Calculated properties

At the DFT (LDA) level, wurtzite magnesium selenide shows a mean atomic volume of 26 Å3/atom. According to MEAM (force field), Si₅C [P3m1, no. 156] has a mean atomic volume of 17 Å3/atom. At the DFT-PBEsol level, barium sulphite [Pnma, no. 62] shows a mean atomic volume of 16 Å3/atom. According to PET-OMat-S (machine-learned potential), Co₂NiSi₆ [P3̄m1, no. 164] has a mean atomic volume of 13 Å3/atom. According to DFT (r2SCAN), In₃AlAsP₂Sb [Ima2, no. 46] has a mean atomic volume of 27 Å3/atom. At the DFT-PBEsol level, Al₂PSb [R3m, no. 160] shows a mean atomic volume of 25 Å3/atom. According to rigid-ion Morse (force field), geikielite (MgTiO3) [R-3] has a mean atomic volume of 11 Å3/atom. As measured, it has a volume of 10.26 Å³/atom (diffraction). At the PBE+D3(BJ) level, 2H-tantalum(IV) sulfide shows a mean atomic volume of 18 Å3/atom. When it is measured, the volume is 19.18 Å³/atom (diffraction). According to DFT-PBEsol, Cs₂Ga₂Br₃Cl₃ [Fmm2, no. 42] has a mean atomic volume of 30 Å3/atom. According to PET-OMAD-S (machine-learned potential), CdSnAs2 [R-3m] has a mean atomic volume of 22 Å3/atom. At the MACE-MPA-0 (machine-learned potential) level, tetragonal PbTiO3 [P4mm] shows a mean atomic volume of 14 Å3/atom. As measured, PbTiO3 (P4mm) has a volume of 12.68 Å³/atom (298 K, diffraction). At the DFT-PBEsol level, Ti₂CuAl [Pmmm, no. 47] shows a mean atomic volume of 15 Å3/atom.